| Compound | Space group | Case | Method | Remark | Result | experiment |
|---|---|---|---|---|---|---|
| Hf3Zr4Sn | Pmm2, orthorhombic | neutral Zr-on-Hf antisite defect (site 3 of 3), 32-atom supercell, elemental reference states | PET-MAD-S 1.6 (machine-learned potential) | - | defect formation energy 0.0 eV | - |
| Ga2GeSe | R3m, rhombohedral | Cd on the Ga site (next to 3 Ge and 1 Se), site fraction 1/32 | PBE+D3(BJ) | - | mean density of states in a window of roughly ±0.4 eV centred on EF 0.174 states/eV per atom | - |
| HgTe | F-43m | - | r2SCAN+D3(BJ)-ATM | doubtful | GH 12.37 GPa; E_Hill 33.81 GPa; stiffness matrix element C11 51.01 GPa; stiffness matrix element C12 37.76 GPa; stiffness matrix element C44 18.78 GPa; VRH Poisson's ratio 0.366 | shear modulus = 14.7 GPa, Young's modulus = 39.4 GPa (290 K, Hill average from single-crystal stiffnesses), C11 = 53.86 GPa (single crystal, 290 K, ultrasonic), C12 = 36.6 GPa (zinc blende, 300 K), C44 = 21.2 GPa (300 K), Poisson's ratio = 0.344 (isotropic average of measured elastic constants) |
| hcp hafnium(0001) surface | P63/mmc, hexagonal | 12.6 Å slab | DFT (PBE) | - | mean nearest-neighbor separation 3.033 Å; extent of the slab's atomic coordinates along the surface normal 9.882 Å; separation of the closest pair of atoms 2.998 Å | - |
| stannous fluoride(111) surface | Fm-3m, cubic | 16.7 Å slab | DFT (PBEsol) | - | ionization potential 5.6 eV | - |
| In2GeSiO7 | Cm, monoclinic | - | DFT (LDA) | - | volume 12 Å^3/atom | - |
| BiSbSTe2 | R3m, rhombohedral | - | PET-MAD-S 1.6+D3(BJ) (machine-learned potential) | - | stiffness matrix element C44 19.76 GPa | - |
| Cd5ZnSSe5 | Cm, monoclinic | Au on the Cd site (site 1 of 5), doped with 10% gold | DFT (PBE) | - | lattice constant a 22.39 Å; unit cell dimension b 4.260 Å; lattice constant c 7.401 Å; average distance from the impurity site to the 4 nearest atoms 2.605 Å; relative variation of the volume per atom -1.036 % | - |
| GaAlN2 | C222 | neutral Al vacancy, under -1.5% of biaxial strain in the (110) plane ({100} on the underlying cubic axes), 32-atom cell, from the pure elements | MACE-MPA-0 (machine-learned potential) | - | defect formation energy 8.5 eV | - |
| IrPtSi2(100) surface | Pmn21, orthorhombic | 5.3 Å slab | DFT (PBE) | - | work function 4.9 eV | - |
| PbSnS2 | Amm2 | neutral Pb vacancy, 24-atom cell, from the pure elements | DFT (r2SCAN) | - | defect formation energy 2.1 eV | - |
| In2GaP3(010) surface | Imm2, orthorhombic | 12.1 Å slab | DFT (PBEsol) | - | ionization potential 5.1 eV | - |
| ordered Sn0.5Si0.5C | P3m1, trigonal | neutral Sn monovacancy (site 3 of 3), simulation box of 36 atoms | DFT (r2SCAN) | doubtful: the moment doesn't fit the electron count, so bands are partly filled on this k-mesh | total spin moment ms of the cell 2.249 μB; highest spin magnetic moment among all atomic sites 0.403 μB | - |
| rocksalt potassium chloride(110) surface | Fm-3m, cubic | 13.3 Å slab | DFT (LDA) | - | ionization potential 5.8 eV | KCl (Fm-3m): ionisation energy = 8.6 eV (slow-electron absorption) |
| ordered RbCsSe1.5S1.5(010) surface | Cm, monoclinic | 11.9 Å slab | DFT (PBE) | - | ionization potential 4.4 eV | - |
| hexagonal palladium silicide(10-10) surface | - | 5.6 Å slab | DFT (PBEsol) | - | surface formation energy 1.8 J/m² | - |